At the a calculation of Ce³⁺'s light (PBEsol ΔSCF and a learned potential's force constants) level, LaLuO3 (Pnma) shows a width of each of Ce³⁺'s two emission bands at 300 K of 268 meV. At the a calculation of Ce³⁺'s light (PBEsol ΔSCF and a learned potential's force constants) level, Ca3Ag2Cl8 (R-3m, #166) (remark: in a strongly distorted host) shows a width of each of Ce³⁺'s two emission bands at 300 K of 215 meV. According to a calculation of Ce³⁺'s light (r²SCAN+U ΔSCF and a learned potential's force constants), orthorhombic LaScO3 (Pnma) has a width of each of Ce³⁺'s two emission bands at 300 K of 310 meV. At the a calculation of Ce³⁺'s light (PBEsol ΔSCF and a learned potential's force constants) level, CsLaP2S6 (P21/c, #14) shows a width of each of Ce³⁺'s two emission bands at 300 K of 302 meV.